Q: What does HSEsol give for MgAgAs (F-43m, No. 216)?
A: The average volume per atom is 20.2 Å3/atom.
When it is measured, the volume is 20.25 Å³/atom (diffraction).

Q: What does r²SCAN+rVV10 give for Tl2TeCl6 (P21/c)?
A: The average volume per atom is 28.1 Å3/atom.
Measurements on Tl2TeCl6 (Fm-3m) find a volume of 28.68 Å³/atom (diffraction).